{"formula": "Hg₂Zn₄Se₄TeS", "sg": "No. 8", "xc": "GGA-PBEsol", "remark": "without LO-TO splitting", "highest phonon wavenumber at q = 0 (without LO–TO splitting) [1/cm]": 266}
{"formula": "ordered K₁.₅Na₀.₅S", "sg": "No. 115", "xc": "GGA-PBEsol", "elastic stiffness constant C33 [GPa]": 39.27, "elastic stiffness constant C44 [GPa]": 5.93, "isotropic Poisson ratio (VRH)": 0.324, "isotropic aggregate V_P [km s⁻¹]": 4.248, "polycrystalline transverse sound velocity [km s⁻¹]": 2.167, "Debye temperature derived from elastic moduli [K]": 231.0}
{"formula": "ZnCdHg2SeTe3", "sg": "Pmm2", "xc": "PBE0", "volume [Å^3/atom]": 31.9}
{"formula": "PbRhTiLi", "sg": "No. 216", "case": "5 GPa", "xc": "r²SCAN", "cell parameter a [Å]": 6.280, "density [g/cc]": 9.785, "mean distance to the closest neighbouring atom [Å]": 2.719, "d_min(Li–first shell) [Å]": 2.719, "longest Li bond length in the first coordination shell [Å]": 2.719, "(V − V_0)/V_0 [%]": -3.548}
{"formula": "HgMg₂I₆", "sg": "No. 12", "xc": "rVV10", "remark": "doubtful", "hole effective mass (harmonic mean over directions) [mₑ]": 1.697}
{"formula": "Al₂Ti₂CN", "sg": "No. 44", "xc": "GGA-PBEsol", "ΔH_f [eV per atom]": -0.62}
{"formula": "Ni5ZnSe", "sg": "P4/mmm", "xc": "HSEsol", "DOS near E_F (about ±0.2 eV) [states/eV per atom]": 0.153}
{"formula": "TiS₃", "sg": "No. 11", "xc": "r2SCAN+D3(BJ)", "volume [Å^3/atom]": 18.4, "experiment": "volume = 18.12 Å³/atom (293 K, diffraction)"}